Computed values

Hf2Zr3Ga (space group P-6m2)
functional: PET-OMat-S (machine-learned potential)
C44: 41.53 GPa

6H-zinc sulfide, started as P63mc (form 1)
functional: MACE-MPA-0 (machine-learned potential)
shear modulus (VRH average): 30.90 GPa
Young's modulus (Voigt–Reuss–Hill average): 80.82 GPa
C11: 115.1 GPa
C12: 56.43 GPa
C13: 38.88 GPa
C33: 132.0 GPa
observed: ZnS (zincblende, F-43m): Young's modulus = 75 GPa; ZnS (β, F-43m): shear modulus = 31.2 GPa

Cs2TeBrF6 (space group Fm-3m), on the lattice of Cs2SeBrF6
functional: r2SCAN meta-GGA
electronic density of states near the Fermi level (within about 0.2 eV): 0.364 states/eV per atom

spinel cobalt(II,III) oxide
functional: DFT (PBE)
a-axis length: 8.094 Å
mass density: 6.032 g cm⁻³
average nearest-neighbor distance: 1.927 Å
observed: a = 8.09 Å (H1_1 (spinel type), diffraction), density = 6.07 g/cm³ (spinel)

beta-silicon nitride (space group P63/m), -2.4% biaxial strain in the (0001) plane
functional: DFT (PBEsol)
average volume per atom: 10.1 Å³/atom
observed: unstrained Si3N4 (P63/m): volume = 10.40 Å³/atom (295 K, diffraction)

Na3HfF8 (space group Cmcm), -4.5% biaxial strain in the (010) plane
functional: DFT (PBE)
theoretical Eg: 0.00 eV

Cs2LiLuCl6 (space group R-3m), +2.4% uniaxial strain along [11-20]
functional: HSE06@PBE
theoretical minimum direct energy gap: 6.796 eV

HfSeTe (space group P-6m2), -1.5% biaxial strain in the (0001) plane, other dimensions held
functional: DFT-LDA
electronic density of states near the Fermi level (within about 0.2 eV): 0.392 states/eV per atom
strain energy: 4.564 meV atom⁻¹
⟨σ∥⟩ (tension positive): -2.051 GPa

BaSrHf2O6 (space group Fm-3m), +0.8% biaxial strain in the (110) plane
functional: DFT (PBEsol)
average volume per atom: 14.2 Å³/atom

SnSeTe, sheet
functional: DFT (PBEsol)
electronic density of states near the Fermi level (within about 0.2 eV): 0.630 states/eV per atom

Nb2AsP (space group Cc), -0.8% biaxial strain in the (001) plane
functional: DFT (PBEsol)
strain energy: 2.457 meV atom⁻¹
⟨σ∥⟩ (tension positive): -2.595 GPa

nickel subsulfide (Ni3S2) (space group R32), +3% biaxial strain in the (0001) plane
functional: MACE-MPA-0 (machine-learned potential)
lowest Γ-point phonon frequency excluding acoustic modes (imaginary reported as negative): 123.6 cm⁻¹

CaCu2Ge2 (space group I4/mmm)
functional: DFT (PBE)
electronic density of states near the Fermi level (within about 0.2 eV): 0.319 states/eV per atom

InGaS2 (space group P4/mmm)
functional: DFT (PBE)
mass density: 4.945 g cm⁻³
average nearest-neighbor distance: 2.742 Å
a-axis length: 3.902 Å
c lattice constant: 5.484 Å
mean distance between the sulfur site and the 6 closest atoms: 2.753 Å

Hf2Zr3S10 (space group I4/mmm)
functional: MACE-MPA-0 (machine-learned potential)
average volume per atom: 20.4 Å³/atom

GaAl2P3 (space group P3m1)
functional: HSE06@PBE
theoretical Eg: 2.26 eV

wurtzite GaN (space group P63mc), on the lattice of AlN
functional: HSEsol
theoretical minimum direct energy gap: 3.713 eV
observed: unstrained GaN (wurtzite, P63mc): band gap = 3.4 eV (optical)

Ga4TeSe2S (space group P3m1)
functional: PBE+D3(BJ)
directionally averaged hole effective mass (harmonic mean): 0.259 m0

lonsdaleite germanium
functional: AM05
theoretical Eg: 0.00 eV

rutile tin dioxide (space group P42/mnm)
functional: optB88-vdW
compression modulus: 160 GPa
observed: bulk modulus = 212.3 GPa (cassiterite (rutile structure), 298 K, adiabatic)

In2Al3NP4 (space group R3m)
functional: PET-MAD-S 1.6 (machine-learned potential)
C11: 74.27 GPa
C12: 112.9 GPa
C13: 47.82 GPa
C33: 184.7 GPa
C44: 30.75 GPa

Pb2AlNbO6 (space group P4/mmm), +2% biaxial strain in the (001) plane
functional: MACE-MPA-0 (machine-learned potential)
average volume per atom: 13.1 Å³/atom

Cd2AsBr (space group P3m1)
functional: PET-OMat-S+D3(BJ) (machine-learned potential)
remark: doubtful: the cell is unstable against strain in DFT
compression modulus: 29 GPa

TiCrAlC (space group P-6m2), P3m1 order with 0% unlike pairs
functional: DFT-LDA
remark: doubtful: it includes the strain energy of another functional's geometry
energy relative to the ordered P63mc structure: 35.84 meV atom⁻¹